How well do first-principles methods describe CeCuGe (P63/mmc)?

Lattice constant a
- calculated, PBEsol: 4.2 Å
- measured: 4.291 Å (diffraction)
- measured: 4.302 Å (diffraction)